crystal & space group & method & result & measured \\
\hline
Ge2Si9C & P3m1, no. 156 & PET-MAD-S 1.6 (machine-learned potential) & Hill-averaged shear modulus GH 56.63 GPa; Young's modulus E in the Hill approximation 141.2 GPa; second-order elastic constant C11 164.7 GPa; second-order elastic constant C12 56.12 GPa; second-order elastic constant C13 47.22 GPa; second-order elastic constant C33 206.8 GPa & - \\
A15 Ti3Sb & - & SevenNet-0 (machine-learned potential) & volume per atom 17.8 Å^3/atom & volume = 17.76 Å³/atom (diffraction) \\